{"compound": "Al3 B5 N8", "space_group": "No. 5", "system": "(100)-plane biaxial strain: -1.5%", "method": "rev-vdW-DF2", "volume [Å³ per atom]": 8.6}
{"compound": "Nb1 S3 Te1 W1", "space_group": "No. 156", "system": "(0001)-plane biaxial strain: -3%", "method": "r²SCAN+rVV10", "theoretical band gap [eV]": 0.00}
{"compound": "B2 FeTi", "method": "EAM (force field)", "volume [Å³ per atom]": 14.1, "observed": "volume 13.18 Å³/atom (diffraction)"}
{"compound": "LiOH (anhydrous lithium hydroxide)", "space_group": "No. 129", "system": "uniaxial strain ∥ [110]: -2.4%, transverse dimensions constant", "method": "PBEsol+D3(BJ)-ATM", "lowest optical phonon at the zone centre (negative if imaginary) [cm⁻¹]": 222.7, "mean electronic relative permittivity": 2.444, "long-wavelength refractive index (mean over directions)": 1.563, "observed": "unstrained LiOH (P4/nmm): refractive index 1.46 (at 589 nm)"}
{"compound": "CaZn₃O₄ (calcium zinc oxide)", "space_group": "No. 38", "system": "(010)-plane biaxial strain: -1%", "method": "PBEsol", "remark": "doubtful", "hole mass (harmonic mean over directions) [m_e]": 0.746}
{"compound": "Bi2O2S", "space_group": "I4/mmm", "system": "on the lattice of Bi2O2Se", "method": "PBEsol", "remark": "doubtful", "hole mass (harmonic mean over directions) [m_e]": 0.682}
{"compound": "Co₂AgCu intermetallic", "space_group": "No. 187", "method": "PBE", "density of states within about 0.2 eV of the Fermi level [states/eV per atom]": 1.030, "mean Fermi velocity [10⁵ m/s]": 3.196, "spin polarisation near the Fermi level [%]": -70.55, "largest spin moment on one atom [μB]": 1.825}
{"compound": "Mn₂PtNi₅ intermetallic", "space_group": "No. 47", "system": "+2% [100] uniaxial strain", "method": "WC", "theoretical band gap [eV]": 0.00}
{"compound": "KLaTi₂O₆ (potassium lanthanum titanium oxide)", "space_group": "No. 25", "system": "at the lattice parameters of KLaHf₂O₆", "method": "r2SCAN", "hole mass (harmonic mean over directions) [m_e]": 1.607}
{"compound": "TiS₂ (titanium disulphide)", "system": "2D form", "method": "PBE", "mean in-plane Young's modulus of the sheet [N/m]": 70.30}
{"compound": "Sc2InAl3Cd3O12", "space_group": "Cm", "method": "HSEsol", "theoretical smallest direct gap [eV]": 3.361}
{"compound": "ordered W₀.₅Mo₀.₅GeSi", "space_group": "No. 8", "system": "(010)-plane biaxial strain: -1.2%", "method": "r2SCAN", "lattice constant a [Å]": 8.539, "lattice constant b [Å]": 3.286, "lattice constant c [Å]": 6.452, "density [g/cm³]": 9.534, "mean distance to the nearest neighbour [Å]": 2.600, "shortest distance from Si to its first shell of neighbours [Å]": 2.585}
{"compound": "PbSrHf₂O₆ (lead strontium hafnium oxide)", "space_group": "No. 25", "system": "at the lattice parameters of BaSrHf₂O₆", "method": "PBE", "theoretical band gap [eV]": 3.25}
{"compound": "Ga3 S1 Se1 Te1", "system": "2D form", "method": "revPBE", "electron affinity [eV]": 3.71}
{"compound": "VCl₃ (vanadium trichloride)", "space_group": "No. 148", "method": "PBE+D3(BJ)", "net magnetic moment [μB per atom]": 0.50}
{"compound": "Cl1 N1 Zn2", "space_group": "No. 156", "method": "AM05", "volume [Å³ per atom]": 16.1}
{"compound": "Ni₄GaGe₃ (nickel gallium germanide)", "space_group": "No. 26", "method": "PBE", "volume [Å³ per atom]": 13.7}
{"compound": "Al2Se2ClBr", "space_group": "Pmm2", "method": "GW (G0W0 from PBE)", "theoretical smallest direct gap [eV]": 2.626}
{"compound": "α-trisilicon tetranitride", "system": "(112̄0)-plane biaxial strain: -1.5%", "method": "GFN1-xTB (tight binding)", "theoretical smallest direct gap [eV]": 4.721, "observed": "unstrained Si3N4 (P31c): optical gap 5.6 eV (powder, diffuse reflectance edge)"}
{"compound": "ScNbFe4", "space_group": "P-6m2", "method": "PBE", "volume [Å³ per atom]": 13.6}
{"compound": "LiSbF₆ (lithium antimony hexafluoride)", "space_group": "No. 148", "method": "SevenNet-l3i5 (machine-learned potential)", "remark": "without LO-TO splitting", "highest zone-center phonon frequency [cm⁻¹]": 634}
{"compound": "Ru2FeBi", "space_group": "Fm-3m", "method": "PBE", "remark": "without LO-TO splitting", "highest zone-center phonon frequency [cm⁻¹]": 170}
{"compound": "Ge1 In1 Sc1 Se4", "space_group": "No. 119", "system": "-1% [001] uniaxial strain", "method": "MACE-MPA-0 (machine-learned potential)", "energy relative to the unstrained cell [meV/atom]": 0.698, "uniaxial stress, positive in tension [GPa]": -0.930}
{"compound": "ordered Mg₀.₂₅Cd₀.₇₅Te", "space_group": "No. 156", "method": "PBE", "lattice constant a [Å]": 4.647, "lattice constant c [Å]": 15.20, "density [g/cm³]": 5.096, "mean distance to the nearest neighbour [Å]": 2.842, "shortest distance from Cd to its first shell of neighbours [Å]": 2.851, "longest distance from Cd to its first shell of neighbours [Å]": 2.861}
{"compound": "NbSe₂ (niobium(IV) selenide)", "space_group": "No. 194", "system": "at the lattice parameters of NbS₂", "method": "LDA", "density of states within about 0.2 eV of the Fermi level [states/eV per atom]": 0.691}
{"compound": "rocksalt columbium carbide", "system": "(001)-plane biaxial strain: -2.4%", "method": "PBEsol", "density of states within about 0.2 eV of the Fermi level [states/eV per atom]": 0.343, "mean Fermi velocity [10⁵ m/s]": 8.438, "energy relative to the unstrained cell [meV/atom]": 35.66, "mean in-plane stress, positive in tension [GPa]": -22.42}
{"compound": "ordered W₀.₅Mo₀.₅Se₂", "system": "2D form", "method": "PBEsol", "remark": "doubtful", "mean electron effective mass [electron masses]": 0.50}
{"compound": "L12 trinickel silicide", "system": "at the lattice parameters of Ni₃Ge", "method": "PBE", "mean distance to the nearest neighbour [Å]": 2.530, "mean distance from the Si site to its 12 nearest neighbours [Å]": 2.530}
{"compound": "Ta₃VO₁₀ (tantalum vanadium oxide)", "space_group": "No. 6", "system": "at a pressure of 10 GPa", "method": "r2SCAN", "longest distance from V to its first shell of neighbours [Å]": 1.727, "change in volume [%]": -4.408}
{"compound": "PtTe₂ (platinum ditelluride)", "system": "2D form", "method": "PBE", "ionization potential [eV]": 4.78}
{"compound": "lonsdaleite (C)", "space_group": "P63/mmc", "system": "-1% biaxial strain in the (0001) plane", "method": "PBE", "volume [Å³ per atom]": 5.6, "observed": "unstrained C (P63/mmc): volume 5.66 Å³/atom (diffraction)"}
{"compound": "C1 Ge1 Pb1 S1", "space_group": "No. 156", "method": "PBE+D3", "formation energy [eV per atom]": 0.46}